| crystal | space group | measured | functional | remark | result |
|---|---|---|---|---|---|
| GdAgTe$_2$ | P$\bar{4}$2$_1$m | - | HSE06 | - | calculated direct gap E$_g$^dir 1.50 eV; calculated band gap including spin-orbit coupling 1.47 eV |
| pyroxene-type BiGaO$_3$ | - | - | HSE06 | - | calculated direct gap E$_g$^dir 3.17 eV; calculated band gap including spin-orbit coupling 2.90 eV |
| ZnGeF6 | R-3 | - | HSE06 | - | calculated direct gap E$_g$^dir 7.31 eV; calculated band gap including spin-orbit coupling 7.27 eV |
| Cs2Te3 | Cmc21 | - | HSE06 | - | calculated direct gap E$_g$^dir 1.26 eV |
| As | P63/mmc | As (black arsenic, Cmce): band gap 0.3 eV (direct, bulk) | r2SCAN+D4 | - | calculated direct gap E$_g$^dir 1.56 eV |
| Ruddlesden-Popper Ba$_2$ZrO$_4$ | - | - | HSE06 | - | calculated direct gap E$_g$^dir 4.79 eV |
| Sr14Nb6O29 | P1 | - | HSE06 | - | calculated direct gap E$_g$^dir 4.54 eV |
| cubic antiperovskite Ca$_3$PN | - | - | HSE06 | - | calculated direct gap E$_g$^dir 1.63 eV |
| Sr$_4$SnN$_4$ | P$\bar{1}$ | - | HSE06 | - | calculated direct gap E$_g$^dir 1.76 eV |
| MgHg$_2$Te$_3$ | Imm2 | - | r2SCANh | - | calculated direct gap E$_g$^dir 1.05 eV; calculated band gap including spin-orbit coupling 0.80 eV; volumetric mass density 6.47 g/cm^3; decomposition energy (negative if stable) 11 meV/atom |
| apatite-type Sr$_5$V$_3$O$_{12}$Cl | - | - | HSE06 | - | calculated direct gap E$_g$^dir 5.64 eV; calculated band gap including spin-orbit coupling 5.59 eV |
| sulvanite-type Cu$_3$TaTe$_4$ | - | - | HSE06 | - | calculated direct gap E$_g$^dir 2.25 eV |
| Zn3Ta2O8 | C2/c | band gap 4.5 eV (powder, UV-Vis diffuse reflectance) | HSE06 | - | calculated direct gap E$_g$^dir 5.46 eV; calculated band gap including spin-orbit coupling 5.46 eV |
| CsTbTe4 | P4/nbm | - | HSE06 | 4f levels left out | calculated direct gap E$_g$^dir 1.51 eV |
| bismoclite (BiOCl) | - | smallest direct gap 3.5 eV (298 K, optical absorption), band gap 3.19 eV (indirect), density 7.72 g/cm³ (288 K) | HSE06+D3 | - | calculated direct gap E$_g$^dir 4.19 eV; calculated band gap including spin-orbit coupling 3.27 eV; volumetric mass density 8.03 g/cm^3; decomposition energy (negative if stable) -119 meV/atom |
| corundum-type In2O3 | R-3c | optical gap 3.7 eV (corundum (α)), density 7.31 g/cm³ (corundum type, calculated from cell); In2O3 (cubic bixbyite, Ia-3): band gap 2.7 eV (single crystal, photoemission) | r2SCANh | - | calculated direct gap E$_g$^dir 2.68 eV; calculated band gap including spin-orbit coupling 2.68 eV; volumetric mass density 7.31 g/cm^3; decomposition energy (negative if stable) 21 meV/atom |